{"formula": "Li8SnO6", "sg": "R-3", "xc": "r2SCAN meta-GGA", "density-of-states mass of the electrons [mₑ]": 0.63, "electron mass in the lightest direction [mₑ]": 0.58, "electron mass in the heaviest direction [mₑ]": 0.68, "electrons' distance to the next band at their edge [eV]": 3.77, "density-of-states mass of the holes [mₑ]": 11.12, "hole mass in the lightest direction [mₑ]": 2.45}
{"formula": "trigonal Li2PtP", "sg": "P3m1, #156", "xc": "r2SCAN meta-GGA", "phonon-limited resistivity at 300 K [μΩ cm]": 20.0}
{"formula": "hexagonal SrZn5", "sg": "P6/mmm, #191", "xc": "DFT (PBEsol)", "phonon-limited resistivity at 300 K along the best direction [μΩ cm]": 11.23, "ratio of the highest to the lowest resistivity by direction": 1.55, "phonon-limited resistivity at 77 K by Ziman's formula [μΩ cm]": 2.80, "rise of the phonon-limited resistivity with temperature at 300 K [% per K]": 0.35, "Drude lifetime of the electrons at 300 K [fs]": 9.3, "plasma energy in PBEsol [eV]": 5.99}
{"formula": "mariinskite (beryllium chromite)", "xc": "r2SCAN+U", "volume [Å³ per atom]": 9.1}
{"formula": "orthorhombic Ba(OH)F", "sg": "Pmn21, #31", "xc": "r2SCAN meta-GGA", "magnetic moment [μB per atom]": 0.00}
{"formula": "tetragonal CdInGaSe4", "sg": "I-4, #82", "xc": "r2SCAN meta-GGA", "density [g/cm³]": 5.29, "cohesive energy [eV/atom]": 3.09}
{"formula": "hexagonal NaSnAs", "sg": "P63mc, #186", "xc": "HSE06 hybrid DFT", "calculated band gap [eV]": 0.65, "observed": "band gap 0.65 eV (powder, diffuse reflectance)"}
{"formula": "Li5(O2)F3", "sg": "R3m", "xc": "r2SCAN meta-GGA", "formation energy [eV per atom]": -2.48}